Calculated properties

According to HSEsol, ZrPtS2Se2 (space group Pm) (on the lattice of TiPtS2Se2) has a computed band gap of 0.5 eV.

At the r2SCAN meta-GGA level, γ-silicon nitride (space group #227) (+1.6% biaxial strain in the (110) plane) shows a volume of 8 Å³ per atom. Measurements on unstrained Si3N4 (P63/m) find a volume of 10.39 Å³/atom (150 K, diffraction).

According to MACE-MPA-0 (machine-learned potential), rhombohedral InGa2AlO6 (space group #146) has a bulk modulus of 184 GPa.

According to GGA-PBE, trigonal PbMnPAs (space group #156) has a volume of 22 Å³ per atom.